Calculated properties

Calculations on SnSb (Pmna, No. 53) (under biaxial strain of -1% in the (001) plane) with DFT (PBEsol) yield a volume of 27.4 Å³ per atom. In the lab, unstrained SnSb (Fm-3m) shows a volume of 28.79 Å³/atom (diffraction).
Calculations on LuFeAl2O6 (R32, No. 155) with DFT (PBE) (remark: not the ground state) yield a volume of 9.8 Å³ per atom.
With SevenNet-l3i5+D3(BJ) (machine-learned potential), we obtain for InGaSe2 (R3m) a volume of 26.9 Å³ per atom.
With r2SCAN+D3(BJ), we obtain for TlGaSeTe (P-6m2) a volume of 30.8 Å³ per atom.
Calculations on Co3NiSi8 (Pm-3m, No. 221) (uniaxial strain ∥ [110]: -1%) with r2SCAN meta-GGA yield a volume of 12.5 Å³ per atom.
With DFT (PBEsol), we obtain for TiSiO4 (P2, No. 3) (uniaxial strain ∥ [010]: +0.8%) a volume of 16.0 Å³ per atom.
With DFT (PBE), we obtain for CuMnSb (I-4m2, No. 119) a volume of 18.8 Å³ per atom.
Calculations on tetragonal VIr with PET-OMat-S (machine-learned potential) yield a volume of 13.9 Å³ per atom. When VIr (P4/mmm) is measured, the volume is 13.79 Å³/atom (diffraction).
With DFT (PBE), we obtain for AuB3As3 (Pm, No. 6) a volume of 18.7 Å³ per atom.
With PET-OMat-S (machine-learned potential), we obtain for Ru2CoNiSi8 (Cm, No. 8) a volume of 13.9 Å³ per atom.
Calculations on SrSnO3 (R-3, No. 148) with PET-MAD-S 1.6 (machine-learned potential) yield a volume of 14.7 Å³ per atom. Experiment gives SrSnO3 (Pnma) a volume of 13.07 Å³/atom (diffraction).
Calculations on TaSnS3Te (P3m1, No. 156) with PBE+D3(BJ) yield a volume of 22.0 Å³ per atom.
With DFT (PBEsol), we obtain for ordered W0.5Mo0.5O3 (P4mm, No. 99) (at p = 9 GPa) a volume of 13.3 Å³ per atom.
With r2SCAN+D3(BJ), we obtain for CdZn5OTe5 (P3m1, No. 156) a volume of 26.3 Å³ per atom.
With PET-OMat-S (machine-learned potential), we obtain for NaLuO2 (I41/amd, No. 141) a volume of 12.9 Å³ per atom.
Calculations on InGa4As2Sb3 (R3m, No. 160) (under biaxial strain of +3% in the (0001) plane) with DFT (PBEsol) yield a volume of 28.6 Å³ per atom.
With SevenNet-0 (machine-learned potential), we obtain for TaRu (P4/mmm, No. 123) (at p = 3 GPa) a volume of 15.9 Å³ per atom. In the lab, TaRu (P4/mmm) at ambient pressure shows a volume of 15.37 Å³/atom (diffraction).
With MACE-MPA-0 (machine-learned potential), we obtain for Ni3Ga2Sn2 (Cm, No. 8) (uniaxial strain ∥ [100]: +2%) a volume of 16.6 Å³ per atom.
With PET-OMat-S (machine-learned potential), we obtain for CoNiTi2O6 (R3, No. 146) a volume of 10.5 Å³ per atom.
Calculations on AuAlTeSe (Pmm2) (at 2 GPa) with r2SCAN+D3(BJ) yield a volume of 23.4 Å³ per atom.
Calculations on Al4NPAs2 (R3m, No. 160) with GFN1-xTB (tight binding) yield a volume of 19.3 Å³ per atom.
Calculations on Zr4CN3 (R-3m, No. 166) (under biaxial strain of +1.2% in the (0001) plane) with PET-OMat-S (machine-learned potential) yield a volume of 12.6 Å³ per atom.
Calculations on In4AlNP4 (R3m, No. 160) with GFN1-xTB (tight binding) yield a volume of 23.8 Å³ per atom.
With PET-OMAD-S (machine-learned potential), we obtain for Sc2GaN3 (P-3m1, No. 164) (under biaxial strain of -0.5% in the (0001) plane) a volume of 10.5 Å³ per atom.